With HSEsol, we obtain for AgAu7CuSn2 [Cm] (-2.25% uniaxial strain along [100], other dimensions held) a calculated band-gap energy of 0.00 eV. With MACE-MPA-0 (machine-learned potential), we obtain for SnZn3S2Se2 [Cmm2] a modulus of rigidity (Hill average) of 10.03 GPa, a VRH-averaged elastic modulus E of 27.75 GPa, a ν (Hill average) of 0.383, a speed of sound (longitudinal, polycrystalline) of 3.388 km s⁻¹, a polycrystalline shear wave velocity of 1.474 km s⁻¹ and a Debye characteristic temperature from elastic data of 171.5 K. With rev-vdW-DF2, we obtain for orthorhombic I [Cmce] a cell volume per atom of 41.0 Å³/atom. Experiment gives it a volume of 42.63 Å³/atom (diffraction). With DFT-PBEsol, we obtain for HfSnS2Te2 [Imma] a formation energy per atom of -0.63 eV/atom. With DFT (LDA), we obtain for MoTi3S4Se4 [P3m1] a calculated band-gap energy of 0.00 eV. Calculations on WMo$_2$S$_4$Te$_2$ [P3m1, trigonal] with HSE06+D3(BJ) yield a calculated band-gap energy of 0.00 eV. With DFT (LDA), we obtain for TlRhSe$_2$ [R$\bar{3}$m, rhombohedral] a N(E) within ~0.2 eV of E$_F$ of 0.468 states/eV per atom and a mean Fermi velocity ⟨v$_F$⟩ of 3.897 10⁵ m/s. With DFT-PBEsol, we obtain for Nb2MoSiGe5 [C2] a formation energy per atom of -0.39 eV/atom. With DFT-PBEsol, we obtain for Na$_4$AgI$_5$ [R$\bar{3}$m, rhombohedral] a m$_e$* of 0.26 m_0. With r2SCAN-L, we obtain for CrWN$_2$ [R3m, rhombohedral] (parallel spin alignment) a N(E) within ~0.4 eV of E$_F$ of 0.420 states/eV per atom, a spin polarisation near the Fermi level of -25.32 % and a largest on-site spin moment of 2.278 μ_B. With DFT-r2SCAN, we obtain for RbLiTeBr$_4$Cl$_2$ [C2, monoclinic] (remark: doubtful) a harmonic mean of the directional hole effective masses of 4.309 m_0. Calculations on ordered NiVSi$_{1.5}$Ge$_{0.5}$ [P4mm, tetragonal] with AM05 yield a N(E) within ~0.2 eV of E$_F$ of 0.685 states/eV per atom. Calculations on InGaS$_3$ [Cmc2$_1$, orthorhombic] with r2SCAN+D3(BJ) yield a m$_e$* of 0.24 m_0. Calculations on ordered NbWS$_{3.5}$Te$_{0.5}$ [P3m1, trigonal] with HSE06+D3(BJ) yield a calculated band-gap energy of 0.00 eV. Calculations on scheelite-type PbWO4 [I41/a] with DFT-HSE06 yield a cell volume per atom of 15.3 Å³/atom. Experimentally, it has a volume of 14.81 Å³/atom (290 K, diffraction). Calculations on Ti2Si [I4/mcm] with DFT (LDA) yield a N(E) within ~0.2 eV of E$_F$ of 0.537 states/eV per atom.